Computed values

[DFT-PBEsol] Mo4AlSn (I422, #97): density of states within about 0.2 eV of the Fermi level = 0.914 states/eV per atom, shear modulus (Hill average) = 39.96 GPa, Young's modulus (Hill average) = 111.4 GPa, elastic constant C11 = 216.2 GPa, elastic constant C12 = 200.3 GPa, elastic constant C13 = 111.1 GPa
[hybrid DFT (HSE06)] alpha-cristobalite germanium oxide: volume = 15.6 Å³ per atom [experiment: GeO2 (P42/mnm): volume 9.21 Å³/atom (diffraction)]